Computed values

| Crystal | Space group | System | Method | Mean atomic volume [Å^3/atom] | lab value |
|---|---|---|---|---|---|
| trigonal InBP2 | #156 | - | MACE-MPA-0 (machine-learned potential) | 18.3 | - |
| tetragonal CsKMgSe2 | #115 | - | LDA | 32.3 | - |
| monoclinic zirconium oxide | - | - | MACE-MPA-0+D3(BJ) (machine-learned potential) | 12.1 | volume 11.72 Å³/atom (diffraction) |
| hexagonal zinc silicon nitride | #187 | - | PBE+D3(BJ) | 11.5 | - |
| tetragonal HfWO5 | #107 | - | revPBE | 19.9 | - |
| tetragonal BiSc2InN4 | #123 | biaxial ε_∥ = +2%, (001) plane | PBEsol | 13.3 | - |
| monoclinic GaAlB2N4 | #8 | biaxial ε_∥ = -2%, (100) plane | MACE-MPA-0 (machine-learned potential) | 8.2 | - |
| tetragonal ordered Ga0.5Al0.5P | #115 | - | LDA | 20.1 | - |
| Cd2AsI | R3m | - | PBEsol | 32.7 | - |
| orthorhombic ordered Ge0.5Si0.5O2 | #65 | at 6 gigapascals | PBE | 8.7 | - |
| PtTa2P3F3 | Cm | - | PBE+D3(BJ) | 16.1 | - |
| tetragonal BaTi2Sb2S | #123 | - | PBEsol | 23.8 | - |
| rhombohedral ordered Mg0.5Zn0.5O | #166 | biaxial ε_∥ = -1%, (0001) plane | PBE | 9.8 | - |
| CdPtInPb | F-43m | - | PBEsol | 21.4 | - |
| monoclinic InGaO3 | #12 | at 16 gigapascals | PBEsol | 10.5 | InGaO3 (P63/mmc) at ambient pressure: volume 11.42 Å³/atom (diffraction) |
| rhombohedral Li2TaNbO6 | #146 | biaxial ε_∥ = +1.6%, (0001) plane | PBEsol | 10.7 | - |
| orthorhombic ZrTi2O6 | #21 | - | PBEsol | 21.4 | - |
| MoRe | Cmm2 | at 9 GPa | PET-OMAD-S (machine-learned potential) | 14.6 | - |
| tetragonal Pb2HfSnO6 | #123 | - | PBEsol | 13.7 | - |
| tetragonal ordered Ta0.75Nb0.25C | #139 | - | PET-MAD-S 1.6 (machine-learned potential) | 11.1 | - |
| hexagonal Cr2MoN3 | #189 | ordered P-62m structure with 50% unlike-atom pairs | SevenNet-l3i5 (machine-learned potential) | 8.9 | - |
| PtCoO2 delafossite | - | biaxial ε_∥ = +1.5%, (11-20) plane | PBEsol | 10.2 | - |
| YInAlN3 | I4mm | at 7.5 GPa | LDA | 11.4 | - |
| V2N | P-3m1 | - | PET-MAD-S 1.6 (machine-learned potential) | 10.3 | - |
| In2AsSb | C222 | - | LDA | 24.0 | - |
| monoclinic CuAl3 | #12 | ε_[100] = +1.2%, uniaxial | MACE-MPA-0 (machine-learned potential) | 15.1 | - |
| hexagonal Cu4InBi | #187 | - | r2SCAN | 16.7 | - |
| monoclinic PtPd2NiGe4 | #6 | - | AM05 | 15.3 | - |
| monoclinic PdAu5Al6 | #12 | - | PBEsol | 16.2 | - |
| orthorhombic AgCuO4 | #74 | ε_[010] = +2%, uniaxial | PBE | 13.6 | - |
| trigonal GeSSe | #156 | - | rev-vdW-DF2 | 21.7 | - |
| rhombohedral ordered Sc0.8Ga0.2N | #166 | - | PET-OMAD-S (machine-learned potential) | 10.8 | - |